At the r²SCAN level, LiAlTe₂ (space group P3m1) shows a lattice constant a of 4.069 Å, a lattice constant c of 7.420 Å, a density of 4.512 g/cm³ and a mean distance to the nearest neighbour of 2.765 Å. When it is measured, a = 4.481, c = 7.096 Å (single crystal, single-crystal X-ray diffraction).
At the PBEsol level, ZnAgSb (space group P4/nmm) shows a lowest optical phonon at the zone centre (negative if imaginary) of 41.58 cm⁻¹.
According to r²SCAN, SnSiSSe3 (space group Cm) has a calculated band gap of 0.68 eV.
According to PET-OMat-S (machine-learned potential), LiMgP (space group P63mc) (remark: without LO-TO splitting) has a highest zone-center phonon frequency of 357 cm-1.